Computed values

monoclinic LaTaO4, uniaxial strain ε = +1.5% along [100] by PET-OMat-S (machine-learned potential) => average volume per atom 14.1 A^3/atom [expt.: unstrained LaTaO4 (P21/c): volume 13.58 Å³/atom (diffraction)]
ordered W0.75Mo0.25 (Cmmm, No. 65) by r2SCAN => average volume per atom 15.9 A^3/atom
LiScS2 (R-3m, No. 166) by SCAN => average volume per atom 17.9 A^3/atom
Ta2Nb5P7 (C2/m, No. 12) by MACE-MPA-0 (machine-learned potential) => average volume per atom 15.9 A^3/atom
ordered CdS0.25Se0.25Te0.5 (P3m1, No. 156), P3m1-ordered, unlike-pair fraction 20% by PBE => average volume per atom 32.0 A^3/atom
HfZrO4 (Pc), at 16 GPa by PET-OMAD-S (machine-learned potential) => average volume per atom 10.3 A^3/atom
ordered InP0.5As0.25Sb0.25 (Pmm2, No. 25) by PBE => average volume per atom 29.6 A^3/atom
CuTe2Cl (P21/c, No. 14) by PET-OMAD-S+D3(BJ) (machine-learned potential) (remark: doubtful: it relaxed to a cell whose proportions differ from the given one's by over 8%) => average volume per atom 23.4 A^3/atom [expt.: volume 27.39 Å³/atom (diffraction)]
ordered W0.5Mo0.5N (P-3m1, No. 164), (0001) plane strained biaxially by -0.5% by MACE-MPA-0 (machine-learned potential) => average volume per atom 9.9 A^3/atom
inverse perovskite LiBaH3 by LAK => average volume per atom 13.3 A^3/atom
Rb2Pd3Te4 (Fddd, No. 70), uniaxial strain ε = +1% along [100] by PBE => average volume per atom 33.3 A^3/atom
Zr2Nb2MoC5 (R-3m, No. 166), (11-20) plane strained biaxially by +3% by r2SCAN => average volume per atom 12.2 A^3/atom
FeCoNi (Imm2, No. 44), uniaxial strain ε = -1% along [100] by MEAM (force field) => average volume per atom 11.3 A^3/atom
Sb3AsSe3 (R3m) by PET-MAD-S 1.6 (machine-learned potential) => average volume per atom 34.2 A^3/atom
ordered HgS0.2Se0.4Te0.4 (Imm2, No. 44) by LDA => average volume per atom 29.6 A^3/atom
Li2SrSnS4 (I-42m, No. 121), pressurized to 3 GPa by r2SCAN => average volume per atom 21.0 A^3/atom [expt.: Li2SrSnS4 (I-42m) at ambient pressure: volume 21.94 Å³/atom (296 K, diffraction)]
ordered Mo0.75W0.25Te2 (Imm2, No. 44), (010) plane strained biaxially by +1% by rev-vdW-DF2 => average volume per atom 25.8 A^3/atom
ordered Rb0.5Li0.5PbCl3 (P4/mmm, No. 123) by LDA => average volume per atom 33.1 A^3/atom
Ni10Zn3Si3 (Amm2, No. 38), (010) plane strained biaxially by -0.75% by MACE-MPA-0 (machine-learned potential) => average volume per atom 11.3 A^3/atom
ordered Mg0.5Zn0.5O (Cm, No. 8), uniaxial strain ε = +1.5% along [001] by PBE => average volume per atom 12.3 A^3/atom
BaZrS2F2 (P4mm) by PBEsol => average volume per atom 17.3 A^3/atom
HgF2 (Fm-3m) by SevenNet-l3i5+D3(BJ) (machine-learned potential) => average volume per atom 14.7 A^3/atom [expt.: volume 14.17 Å³/atom (diffraction)]
ordered Al0.2Sc0.8N (I4/m, No. 87), uniaxial strain ε = +1.5% along [001] by PET-MAD-S 1.6 (machine-learned potential) => average volume per atom 10.8 A^3/atom
CuSn2 (Amm2, No. 38), pressurized to 1.5 GPa by PBEsol => average volume per atom 21.6 A^3/atom
Sb2Se5 (P21/c, No. 14) by r2SCAN => average volume per atom 33.5 A^3/atom
rock salt LaS by r2SCAN+D3(BJ) => average volume per atom 25.1 A^3/atom [expt.: volume 24.24 Å³/atom (diffraction)]
PbSnO2Se (I4mm, No. 107), pressurized to 3 GPa by MACE-MPA-0 (machine-learned potential) => average volume per atom 17.3 A^3/atom
ordered Ge0.1Si0.9 (R3m, No. 160) by PBEsol => average volume per atom 20.3 A^3/atom
Sr2FeI6 (Fm-3m), at 6 GPa by LDA => average volume per atom 27.9 A^3/atom
ordered NiAs0.5Sb0.5 (P-6m2, No. 187), pressurized to 6 GPa by optB88-vdW => average volume per atom 15.9 A^3/atom
zinc blende InN by rev-vdW-DF2 => average volume per atom 15.7 A^3/atom [expt.: InN (P63mc): volume 15.39 Å³/atom (diffraction)]
Co3Cu3In2Bi2 (Pmm2) by PET-OMat-S (machine-learned potential) => average volume per atom 17.7 A^3/atom